Formula  Space group  Case  Functional  Remark  Result  experiment
rock-salt NbN  -  -  RPBE  -  B<sub>0</sub> 295 GPa  bulk modulus 319 GPa (on a polycrystal)
CsCl-type RuSi  -  -  r²SCAN  -  volume 12 A^3/atom  -
tetragonal ruthenium cobalt nickel silicide RuCoNiSi<sub>6</sub>  I4mm, no. 107  -  r²SCAN  doubtful: it includes the strain energy of another functional's geometry  formation energy -0.4 eV atom⁻¹  -
monoclinic scandium tantalum niobium oxide Sc<sub>2</sub>TaNbO<sub>8</sub>  P2, no. 3  uniaxial [001] strain of -1.5%  PBEsol  -  volume 11 A^3/atom  -
trigonal Cd<sub>4</sub>Pb<sub>2</sub>Se<sub>3</sub>Te<sub>3</sub>  P3m1, no. 156  -  LDA  -  theoretical E<sub>g</sub> 0.5 eV  -
HfWN2  Cm  -  PBEsol  -  formation energy -1.0 eV atom⁻¹  -
InB2N3  R32  -  r2SCAN+D3(BJ)  -  formation energy -0.3 eV atom⁻¹  -
Cd3ZnSe4  P3m1  +3% shear strain between [11-20] and [1-100]  WC  -  electron effective mass m* 0.07 m0  -
hexagonal Cd<sub>2</sub>Ag<sub>3</sub>In<sub>3</sub> intermetallic  P-6m2, no. 187  -  PET-MAD-S 1.6 (machine-learned potential)  -  volume 21 A^3/atom  -
trigonal titanium oxide TiO<sub>2</sub>  P3<sub>1</sub>21, no. 152  (0001) plane strained biaxially by +2%  GFN1-xTB (tight binding)  -  volume 17 A^3/atom  unstrained TiO2 (P42/mnm): volume 10.40 Å³/atom (diffraction)
rhombohedral gallium aluminum oxide GaAl<sub>3</sub>O<sub>6</sub>  R3, no. 146  -  r²SCAN  -  hole conductivity effective mass (directional harmonic mean) 1.792 m0  -
LaIr3Si2  P6/mmm  -1% biaxial strain in the (0001) plane  r²SCAN  -  volume 17 A^3/atom  -
triclinic magnesium zinc oxide MgZnO<sub>2</sub>  P1, no. 1  Cm atomic arrangement with 58% mixed pairs  PBE  -  volumetric mass density 4.117 g/cc; avg. NN distance r<sub>NN</sub> 1.988 Å  -
δ-Ni<sub>2</sub>Al<sub>3</sub>  P-3m1, no. 164  -  WC  -  N(E) within ~0.2 eV of E<sub>F</sub> 0.263 states/eV per atom  -
Ba7Cr2Al2Ge9  Fmm2  -  PBE  -  formation energy -0.4 eV atom⁻¹  -
orthorhombic Fe<sub>2</sub>PtPd<sub>3</sub>Ni<sub>2</sub> intermetallic  Amm2, no. 38  -  PET-OMat-S (machine-learned potential)  -  lowest zone-centre optic mode frequency (negative when imaginary) 79.04 cm^-1  -